Computed values

Task: estimate the CAM-B3LYP result for MgSn2Se3 [C2/m] (Imm2 ordered phase).
Answer: calculated band gap 2.81 eV

Task: estimate the BEEF-vdW result for LaLu5Ru4Ni2 [I4/mmm].
Answer: density of electronic states g(E) within roughly 0.4 eV on either side of the Fermi level 0.533 states/eV per atom

Task: estimate the PBEsol result for SrScAgTe3 [P21/m].
Answer: bulk modulus B 40 GPa

Q: What does PBEsol give for tetragonal silver gallium sulfide (+3.6% (100) biaxial strain)?
A: The average volume per atom is 21.4 Å3/atom.
In the lab, unstrained AgGaS2 (I-42d) shows a volume of 21.30 Å³/atom (diffraction).

Q: What does LAK give for W3MoO12 [I4mm] (+2.4% uniaxial strain along [100])?
A: The median of the energy distribution of optical transitions is 4.730 eV, the E(ε) − E(0) is 10.92 meV atom⁻¹ and the uniaxial stress (tension positive) is 10.60 GPa.

Q: What does SevenNet-l3i5 (machine-learned potential) give for Ca5Pt2Sn [I4/mcm]?
A: The C44 is 20.17 GPa, the Poisson's ratio (Hill) is 0.323, the longitudinal sound velocity vl (polycrystalline) is 3.421 km/s, the isotropic aggregate VS is 1.748 km/s and the ΘD (elastic) is 192.4 K.

Task: estimate the r2SCAN+rVV10 result for MnIrO4 [P2/m] (+2% (100) biaxial strain) (remark: doubtful).
Answer: d_max from Mn to its first coordination shell 1.960 Å and strain perpendicular to the (100) plane -2.545 %

Q: What does HSE06 give for Ge6HfSe8 [R-3]?
A: The calculated band gap is 1.64 eV.